Calculated properties

CoZnTe2 (P-3m1, no. 164), ε_[11-20] = -0.75%, uniaxial
functional: AM05
mean density of states in a window of roughly ±0.2 eV centred on E_F: 0.686 states/eV per atom
mean magnitude of the group velocity on the Fermi surface: 4.489 10⁵ m/s
E_strain: 0.267 meV per atom
uniaxial stress σ (positive in tension): -0.554 GPa

Be3MgO4 (I-42m, no. 121), under biaxial strain of -1.5% in the (100) plane
functional: DFT-PBE
V/N: 8.0 Å^3/atom

beta-Si3N4
functional: PBE+D3(BJ)
remark: doubtful: it includes the strain energy of another functional's geometry
formation energy: -1.32 eV atom⁻¹
experiment: formation enthalpy -828 kJ/mol (powder, 298.15 K, fluorine combustion calorimetry)

IrCo12Ga2Sn (P4/mmm, no. 123)
functional: DFT-PBE
lattice parameter a: 3.659 Å
c-axis lattice parameter: 14.28 Å

CsMn2P2 (I4/mmm, no. 139), under biaxial strain of +1.6% in the (001) plane
functional: PW91
net magnetization: 0.69 Bohr magnetons per atom

Ag2CuO3 (C2/c), +4.5% uniaxial strain along [100], other dimensions held
functional: DFT-PBEsol
mean density of states in a window of roughly ±0.4 eV centred on E_F: 0.522 states/eV per atom
E_strain: 16.51 meV per atom
uniaxial stress σ (positive in tension): 9.088 GPa

Ba4SrZr5O15 (Cmmm, no. 65)
functional: HSE06@PBE
computed lowest direct bandgap: 5.176 eV

BaMg2PAs (P4mm, no. 99)
functional: DFT-PBE
c44: -2.49 GPa

Zr2Ni (I4/mcm, no. 140), at 2 GPa
functional: DFT-PBEsol
mean density of states in a window of roughly ±0.2 eV centred on E_F: 1.007 states/eV per atom
melting temperature T_m: 1330 K
experiment: Zr2Ni (I4/mcm) at ambient pressure: melting point 1393 K

fcc Ta
functional: WC
DOS(E_F): 1.167 states/eV per atom
mean magnitude of the group velocity on the Fermi surface: 5.916 10⁵ m/s

WMo3S8 (P-6m2)
functional: PBE+D3(BJ)
formation energy: -1.01 eV atom⁻¹

ReSeS (P-3m1, no. 164)
functional: DFT (LDA)
mean density of states in a window of roughly ±0.4 eV centred on E_F: 0.896 states/eV per atom

In6SSe2Te6, sheet
functional: PBE+D3(BJ)
mean density of states in a window of roughly ±0.2 eV centred on E_F: 0.357 states/eV per atom

Ni2GeSi (P2_1/m, no. 11), under biaxial strain of -0.8% in the (100) plane
functional: RPBE
mean density of states in a window of roughly ±0.2 eV centred on E_F: 0.324 states/eV per atom
mean biaxial stress (tension positive): -1.141 GPa

MnFePdNi (P4mm, no. 99)
functional: DFT-r2SCAN
formation energy: -0.19 eV atom⁻¹

SiO2 (P6_222, no. 180)
functional: DFT-r2SCAN
electron effective mass: 0.52 m_0
experiment: SiO2 (amorphous): electron mass 0.5 m_e (film, tunnelling effective mass, thermally grown thin oxide, Fowler-Nordheim tunnelling)

antifluorite K2Te, +4.5% shear, axes [001] and [110]
functional: DFT (LDA)
remark: doubtful
m_h* (harmonic average over directions): 2.142 m_0

GdLaPd4 (F-43m), +1% biaxial strain in the (001) plane
functional: DFT-PBEsol
largest atomic spin magnetic moment: 6.765 μ_B
E_strain: 1.417 meV per atom
mean biaxial stress (tension positive): 1.240 GPa

Mn (Fm-3m, no. 225)
functional: DFT-PBE
DOS(E_F): 1.524 states/eV per atom
mean magnitude of the group velocity on the Fermi surface: 3.964 10⁵ m/s

cubic VO, under biaxial strain of +3% in the (110) plane
functional: HSE03
largest atomic spin magnetic moment: 2.516 μ_B

Ga3P2As (Imm2), -1.2% uniaxial strain along [001]
functional: DFT-r2SCAN
V/N: 21.2 Å^3/atom

Li2MnFeO4 (P2, no. 3), +1.5% [010] uniaxial strain, lateral dimensions fixed
functional: DFT-PBEsol
mean nearest-neighbour (NN) spacing: 1.974 Å
shortest Fe nearest-neighbour distance: 1.913 Å

WMoO6 (P4/mmm, no. 123)
functional: DFT-PBE
remark: doubtful
mean density of states in a window of roughly ±0.2 eV centred on E_F: 0.121 states/eV per atom

MnFeGaAs (P2_1, no. 4), under biaxial strain of +2.25% in the (010) plane
functional: DFT-r2SCAN
mean density of states in a window of roughly ±0.2 eV centred on E_F: 0.522 states/eV per atom
spin polarization near the Fermi level: -14.09 %
largest atomic spin magnetic moment: 2.654 μ_B

TaNiGe (P4/nmm, no. 129)
functional: MACE-MPA-0 (machine-learned potential)
c11: 136.1 GPa
c12: 144.6 GPa
c13: 124.7 GPa
c33: 299.0 GPa
c44: -33.15 GPa

Ba2FeWO6 (Fm-3m), +2% biaxial strain in the (001) plane
functional: r2SCAN+rVV10
mean density of states in a window of roughly ±0.2 eV centred on E_F: 0.237 states/eV per atom
spin polarization near the Fermi level: -100 %
largest atomic spin magnetic moment: 3.773 μ_B
experiment: unstrained Ba2FeWO6 (I4/m): ordered moment 3.49 μB (for Fe, 10 K, neutron powder diffraction)

SnNbMoSe6 (P3m1)
functional: DFT-PBE
mean density of states in a window of roughly ±0.2 eV centred on E_F: 0.416 states/eV per atom

HgZnS2 (P6_3mc, no. 186)
functional: WC
formation energy: -0.48 eV atom⁻¹

Hf3ZrO8 (P-1), P-1 order with 41% unlike pairs
functional: DFT-PBEsol
V/N: 11.4 Å^3/atom

CdZnSeTe (R3m)
functional: Stillinger-Weber (force field)
min. optical phonon freq. at Γ (imag. as negative): 69.07 cm^-1

HgMgSe2 (P3m1)
functional: DFT-PBEsol
c33: 73.75 GPa
c44: 11.42 GPa
Poisson's ratio (Hill): 0.373
v_L (polycrystal): 3.406 km s⁻¹
polycrystalline transverse sound velocity: 1.533 km s⁻¹
Debye temperature derived from elastic moduli: 170.5 K

ScBiMn2O6 (R3), +2.4% uniaxial strain along [0001]
functional: DFT-PBEsol
largest atomic spin magnetic moment: 4.006 μ_B
E_strain: 2.245 meV per atom
uniaxial stress σ (positive in tension): 2.922 GPa